Benchmark for Li8SiO6 (P63cm)

### Lattice constant c
| source | value | notes |
|---|---|---|
| PBEsol | 10.62 Å | calculated |
| LDA | 10.41 Å | calculated |
| experiment | 10.626 Å | diffraction |

### Lattice constant a
| source | value | notes |
|---|---|---|
| PBEsol | 5.399 Å | calculated |
| LDA | 5.303 Å | calculated |
| experiment | 5.424 Å | diffraction |

### Volume
| source | value | notes |
|---|---|---|
| r2SCAN | 8.86 Å³/atom | calculated |
| MACE-MPA-0+D3(BJ) (machine-learned potential) | 8.931 Å³/atom | calculated |
| rigid-ion Morse (force field) | 9.252 Å³/atom | calculated |
| MACE-MPA-0 (machine-learned potential) | 9.377 Å³/atom | calculated |
| LDA | 8.453 Å³/atom | calculated |
| the RPA on the volume (on PBEsol's orbitals) | 8.97 Å³/atom | calculated |
| PET-OMAD-S+D3(BJ) (machine-learned potential) | 8.512 Å³/atom | calculated |
| r2SCAN+rVV10 | 8.79 Å³/atom | calculated |
| PBEsol | 8.933 Å³/atom | calculated |
| HSE06 | 8.86 Å³/atom | calculated |
| experiment | 9.03 Å³/atom | diffraction |